Simulation summary

Calculations on Cs1 Fe1 O2 [P2_12_12_1] with r2SCAN+U yield a volume of 18.7 Å³ per atom.

With r2SCAN meta-GGA, we obtain for YCo4Ir [P-6m2] a volume of 14.7 Å³ per atom.

Calculations on Ni1 Sn2 Te3 [P6_3/mmc] with r2SCAN+rVV10 yield a volume of 29.8 Å³ per atom.

With r2SCAN+rVV10, we obtain for As4 Ga1 In1 Mn3 [Pm] a volume of 19.6 Å³ per atom.

With r2SCAN+rVV10, we obtain for Bi2 Se5 Si1 [Cmc2_1] a volume of 30.0 Å³ per atom.

With r2SCAN+rVV10, we obtain for Cr2 Se5 W1 [P-3] a volume of 20.6 Å³ per atom.

Calculations on full-Heusler Ni2ZrGa with r2SCAN meta-GGA yield a volume of 13.9 Å³ per atom. Experiment gives Ni2ZrGa (Fm-3m) a volume of 14.21 Å³/atom (diffraction).

With r2SCAN meta-GGA, we obtain for Al2 Mn1 [C2/c] a volume of 14.1 Å³ per atom.

Calculations on P2 Ru2 Se1 [P2_1/c] with r2SCAN+rVV10 yield a volume of 15.3 Å³ per atom.

Calculations on Cr4 Si3 [C2/m] with r2SCAN meta-GGA yield a volume of 12.3 Å³ per atom.

Calculations on As5 Ge2 Pt1 Sc1 [P-1] with r2SCAN+rVV10 yield a volume of 21.5 Å³ per atom.

Calculations on B1 Co2 Mn1 [Cm] with r2SCAN meta-GGA yield a volume of 9.9 Å³ per atom.

Calculations on trizinc diantimonide [C2/m] (no spin) with r2SCAN+rVV10 yield a volume of 24.4 Å³ per atom.

Calculations on cadmium telluride [Im-3] with r2SCAN+rVV10 yield a volume of 95.7 Å³ per atom. In experiments on CdTe (F-43m), the volume is 34.01 Å³/atom (diffraction).

With r2SCAN+rVV10, we obtain for Cr2 Pd1 Rb2 Te4 [Fddd] a volume of 32.5 Å³ per atom.

Calculations on ScCoNi3As4 [P21/m] with r2SCAN+rVV10 yield a volume of 14.5 Å³ per atom.